First-principles data

| Crystal | Space group | Case | measured | Theory | Remark | Result |
|---|---|---|---|---|---|---|
| half-Heusler HfPtPb | F-43m | - | - | vdW-DF3-opt2 | - | lowest optical phonon at the zone centre (negative if imaginary) 128.8 cm⁻¹ |
| monoclinic ordered Rb0.5Li1.5S | C2/m | - | - | TPSSh | - | calculated smallest direct gap 4.114 eV |
| rhombohedral tantalum tungsten boride Ta3WB3 | R3m | uniaxial [0001] strain of +2.25% | - | AM05 | - | density of states within about 0.2 eV of the Fermi level 0.424 states/eV per atom |
| UReB3 | P63/mmc | +0.8% uniaxial strain along [11-20] | unstrained UReB3 (P63/mmc): volume = 11.40 Å³/atom (diffraction) | HSE06 | - | volume 11.2 Å³/atom |
| tetragonal ordered Zr0.5Ti3.5AuAg | I4mm | biaxial ε∥ = +2.25%, (001) plane | - | PBEsol | - | volume 17.3 Å³/atom |
| monoclinic AsCl5 (arsenic(V) chloride) | C2/m | P = 1 GPa | - | HSE06+D3 | - | lattice constant a 15.76 Å; lattice constant b 7.858 Å; lattice constant c 8.925 Å; density 2.684 g/cm³; mean distance to the nearest neighbour 2.187 Å; shortest distance from As to its first shell of neighbours 2.078 Å |
| IrGe | Pnma | - | volume = 15.37 Å³/atom (diffraction) | r2SCAN | - | volume 15.6 Å³/atom |
| CuNiAl12 | R-3 | - | - | PBEsol | - | volume 15.1 Å³/atom |
| orthorhombic Ta3GeN | Cmcm | - | - | PBEsol | - | density 14.81 g/cm³; mean distance to the nearest neighbour 2.249 Å; lattice constant a 3.315 Å; lattice constant b 10.45 Å; lattice constant c 8.151 Å; mean distance from the Ta site to its 2 nearest neighbours 2.171 Å |
| tetragonal lanthanum bismuth aluminum oxide LaBiAl2O6 | P4/mmm | - | - | HSE06+BSE | - | refractive index at 589 nm with excitons 2.473 |
| NbCo | P2/m | - | - | RPA@r2SCAN | - | energy of formation -0.02 eV/atom |
| NiGeO3 | R-3 | R-3 order with 62% unlike pairs | - | PBEsol | not the ground state | shear modulus (Hill average) 73.55 GPa; Young's modulus (Hill average) 195.7 GPa; elastic constant C11 310.2 GPa; elastic constant C12 169.7 GPa; elastic constant C13 127.5 GPa; elastic constant C33 272.1 GPa |
| monoclinic RbCdInI4Br2 | C2 | - | - | PET-MAD-S 1.6 (machine-learned potential) | - | volume 42.4 Å³/atom |
| cubic C12O12Ru4S4 | I-43m | P = 3 GPa | - | rVV10 | without LO-TO splitting | top optical phonon 2077 cm-1 |
| trigonal InSeBr (indium selenobromide) | P3m1 | - | - | rev-vdW-DF2 | - | volume 28.5 Å³/atom |
| tetragonal Ru-Cu-Au compound RuCu4Au4 | I4/mmm | - | - | r2SCAN | - | energy of formation 0.13 eV/atom |
| Cu4P2O9 | Pnma | - | a = 8.088, b = 6.27, c = 13.384 Å (single crystal, 293 K, single-crystal X-ray diffraction, on the paper's own axes) | r2SCAN | - | density 4.486 g/cm³; mean distance to the nearest neighbour 1.652 Å; lattice constant a 8.083 Å; lattice constant b 6.218 Å; lattice constant c 13.55 Å; mean distance from the Cu site to its 5 nearest neighbours 2.031 Å |
| tetragonal dysprosium platinum antimonide DyPtSb | I-4m2 | P = 6 GPa | - | r2SCAN | - | density of states within about 0.4 eV of the Fermi level 1.157 states/eV per atom; largest spin moment on one atom 4.720 μB |
| orthorhombic C8O4Se2 | Pnnm | - | - | PBEsol | doubtful: it includes the strain energy of another functional's geometry | energy of formation 0.02 eV/atom |
| trigonal NbMoSi2C4 | P3m1 | ordered P3m1 structure with 20% unlike-atom pairs | - | PBEsol | - | energy of formation 0.15 eV/atom |
| triclinic C4N5S3 | P-1 | P = 4.5 GPa | - | PBEsol+D3 | - | density of states within about 0.4 eV of the Fermi level 0.149 states/eV per atom |
| HfTi2N | Cmc21 | - | - | AM05 | - | density of states within about 0.2 eV of the Fermi level 0.704 states/eV per atom |
| VS2 | P42/mnm | - | - | rSCAN | - | calculated band gap 0.00 eV |
| orthorhombic Mn-Fe-Co compound Mn2FeCo | Amm2 | biaxial ε∥ = -1%, (001) plane | - | PBEsol | - | volume 10.0 Å³/atom |